orthorhombic ordered PbS0.25Se0.75 (#25), iodine dopant on a selenium site (site 2 of 2), I doping level: 16.7% by WC => calculated widest gap near the Fermi level 0.264 eV, calculated gap between filled and empty levels 0.000 eV
tetragonal BeZnSe2 (110) (#122), 7.8-Å-thick slab by HSE06@PBE => ionization energy 6.5 eV
cubic MgIrAl2 (#225), copper dopant on a magnesium site, site fraction 1/8 by DFT-LDA => density of states within about 0.4 eV of the Fermi level 0.263 states/eV per atom
tetragonal ordered SbOBr0.5I0.5 (#99), atomically thin sheet, layer count 2 by DFT-LDA => cleavage energy 0.2 J/m2
SnO (Pmn21), sheet, 2 layers by r2SCAN+rVV10 => cleavage energy 0.4 J/m2
Au2AgSn (P-6m2), (11-20) surface, 6.2 Å film by DFT-LDA => surface energy 0.9 J/m2
tetragonal ordered PbTe0.5S0.5 (110) (#123), 12.6-Å-thick slab by HSE03 => calculated band gap 0.8 eV
cubic ordered Cd0.75Zn0.25S (#215) by DFT (PBE) => calculated widest gap near the Fermi level 1.209 eV, calculated gap between filled and empty levels 1.209 eV
cubic cesium hexachloroiridate(IV) (#225), (111) surface plane, 17.5-Å-thick slab by PET-OMat-S (machine-learned potential) => surface energy 0.1 J/m2
CuPt-ordered Al0.5Ga0.5As (11-20), 8.0-Å-thick slab by RPBE+D3 => electron affinity 3.9 eV
rhombohedral ordered ZnSe0.5Te0.5 (11-20) (#160), 8.3-Å-thick slab by DFT-LDA => surface energy 0.5 J/m2
Co2NiSi6 (Immm), neutral Si-on-Co antisite, 36-atom cell, from the pure elements by DFT (PBE) => formation energy 3.1 eV
Pt2Mo-type VNi2 (#71) by DFT-LDA => density of states within about 0.4 eV of the Fermi level 0.812 states/eV per atom
hexagonal Sc6CdIn (#187), tungsten dopant on a scandium site (site 2 of 2), site fraction 1/18 by optB88-vdW (remark: doubtful: it includes the strain energy of another functional's geometry) => substitution energy 0.9 eV
tetragonal germanium dioxide (001), 8.7-Å-thick slab by HSE06@PBE => calculated band gap 2.0 eV; vs lab value: bulk GeO2 (rutile, P42/mnm): band gap = 4.68 eV (10 K, optical absorption)
trigonal ordered GaSe0.875S0.125 (#156), arsenic dopant on a selenium site (site 4 of 7), As doping level: 4.76% by PBE+D3(BJ) => lattice constant a 3.774 Å, lattice constant c 31.22 Å, mean distance from the doped site to its 3 nearest neighbours 2.417 Å, change in volume per atom -0.656 %
W2Ni3Si Laves phase, neutral tungsten vacancy, supercell size: 36 atoms by r2SCAN meta-GGA => density of states within about 0.4 eV of the Fermi level 0.846 states/eV per atom
ZrSiC2 (P3m1), neutral C vacancy (site 3 of 6), 36-atom cell, from the pure elements by DFT (PBE) => formation energy 1.7 eV
wurtzite gallium phosphide (#186), neutral phosphorus vacancy, supercell size: 36 atoms by DFT (PBE) (remark: doubtful) => net spin moment of the cell 0.213 μB, largest spin moment on one atom 0.013 μB
monoclinic ordered WSe0.5Te1.5 (#6), atomically thin sheet, 1 layer thick by PBE+D3(BJ) => formation energy 0.0 eV/atom
monoclinic ordered Mg0.75Cd0.25O (#6) by DFT (PBEsol) => volume 13 Å³/atom
monoclinic CuGaSSe (#9) by DFT (PBEsol) => calculated smallest direct gap 0.420 eV; vs lab value: CuGaSSe (I-42d): optical gap = 1.92 eV (absorption)
BiSbSeTe2, neutral antisite bismuth on the antimony sublattice in a sheet, 20-atom simulation cell, with respect to the elemental phases by DFT (PBE) => formation energy -0.3 eV
cubic strontium titanate, tantalum dopant on a titanium site, site fraction 1/7 by DFT (PBEsol) (remark: doubtful) => net spin moment of the cell 0.203 μB, largest spin moment on one atom 0.029 μB
monoclinic H6AlO4Cl (#15), sulfur dopant on a chlorine site, site fraction 1/4 by RPBE => calculated widest gap near the Fermi level 4.038 eV, calculated gap between filled and empty levels 0.716 eV
monoclinic TaWS2Te2 (#8), atomically thin sheet, 1 layer thick by r2SCAN+rVV10 (remark: doubtful) => work function 5.7 eV
trigonal vanadium disulfide (#164), atomically thin sheet, layer count 2 by DFT-LDA => density of states within about 0.2 eV of the Fermi level 0.689 states/eV per atom
rhombohedral MgGeTi2O6 (#146) by DFT (PBE) => mean electron effective mass 2.50 m_e
orthorhombic titanium monoboride (#62), neutral titanium vacancy, supercell size: 32 atoms by r2SCAN meta-GGA => density of states within about 0.4 eV of the Fermi level 0.540 states/eV per atom
LiAgBi2O6 (R3) by SevenNet-l3i5 (machine-learned potential) => bulk modulus 65 GPa
rhombohedral TiRuO3 (#161) by DFT (PBEsol) => mean electron effective mass 1.07 m_e
columbite titanium dioxide (100), 9.0-Å-thick slab by DFT-LDA => mean distance to the nearest neighbour 1.834 Å, distance between the film's outermost nuclei 8.786 Å, shortest distance between two atoms 1.765 Å